First-principles data

[MS2] PtReSe4 (space group P3m1, #156), P = 1.5 GPa: net magnetic moment μ = 0.16 μB/atom
[DFT (LDA)] TaRuCN (space group P4/mmm): cell volume per atom = 10.1 Å^3/atom
[MACE-MPA-0+D3(BJ) (machine-learned potential)] Al2As3Ga (space group P3m1, #156): cell volume per atom = 22.8 Å^3/atom
[DFT (LDA)] caesium calcium hydride (space group Pm-3m, #221), (111)-plane biaxial strain: +2%: lowest optical-branch frequency at the BZ center (negative for an imaginary mode) = 110.0 1/cm, one-third of the trace of the high-frequency dielectric tensor = 3.773, static refractive index n(0) averaged over directions = 1.942, linear birefringence (e-ray index minus o-ray index) = 0.004
[DFT-PBE] ordered In0.5Al0.5As0.5Sb0.5 (space group Pmm2, #25), (100)-plane biaxial strain: -0.75%: lattice constant a = 4.375 Å, unit cell dimension b = 4.368 Å, unit-cell parameter c = 6.146 Å, density = 4.786 g/cm³, avg. NN distance rNN = 2.609 Å, distance from antimony to the closest atom in its first coordination shell = 2.667 Å
[RPBE] Ta3Co3Ge2Si (space group P-6): DOS within ~0.2 eV of EF = 0.780 states/eV per atom
[PET-OMAD-S (machine-learned potential)] alpha-diplatinum silicide, (001)-plane biaxial strain: +1% (remark: doubtful): strain-induced change in total energy = 1.783 meV atom⁻¹, average in-plane stress (tensile positive) = 2.088 GPa
[DFT-r2SCAN] AsCl2HfK (space group P-6m2, #187) (remark: doubtful: it includes the strain energy of another functional's geometry): E_form = -1.56 eV/atom
[DFT-PBEsol] GeSbScTe4 (space group P2, #3): density = 6.072 g/cm³, avg. NN distance rNN = 2.857 Å, lattice constant a = 7.158 Å, unit cell dimension b = 8.420 Å, unit-cell parameter c = 7.204 Å, angle between the a and c axes of the conventional cell = 109.2 °
[rev-vdW-DF2] ordered Sn2.5Ge0.5C2 (space group P3m1, #156): cell volume per atom = 18.4 Å^3/atom
[PBE+U] AlEuPd2Zn2 (space group P6/mmm, #191): cell volume per atom = 18.8 Å^3/atom
[SevenNet-0 (machine-learned potential)] Sr2ScTaO6 (space group Amm2): cell volume per atom = 13.7 Å^3/atom
[rigid-ion Morse (force field)] Ruddlesden-Popper Sr2SnO4 (space group I4/mmm), +2.4% biaxial strain in the (100) plane: strain-induced change in total energy = 11.93 meV atom⁻¹, average in-plane stress (tensile positive) = 5.037 GPa
[DFT-PBEsol] As4Au3La3 (space group I-43d, #220): cell volume per atom = 22.9 Å^3/atom
[HSE06@PBE] CaGa2P2 (space group P63/mmc, #194), P = 2 GPa: calculated E_gap = 0.80 eV
[DFT-PBE] stannic selenide (space group Pa-3, #205) (remark: doubtful: the cell is unstable against strain in DFT): speed of sound (longitudinal, polycrystalline) = 2.832 km s⁻¹, transverse sound velocity vt of the polycrystalline aggregate = 0.878 km s⁻¹, elastic Debye temperature θD = 95.16 K; vs measured: SnSe2 (1T, CdI2-type, P-3m1): Debye temperature = 180 K (powder, calorimetric, low-temperature heat capacity)